Fe7ZnN2 (space group I4/mmm, no. 139) was studied in rev-vdW-DF2, where its magnetization M equals 1.6 μB/atom. In experiments on CuFeO2 (R-3m), the saturation moment per atom is 1.25 μB (delafossite, rhombohedral, powder, in a saturating field, 8 K, pulsed-field magnetization). delafossite cuprous ferrite was studied in hybrid DFT (HSE06), where its magnetization M equals 1.2 μB/atom.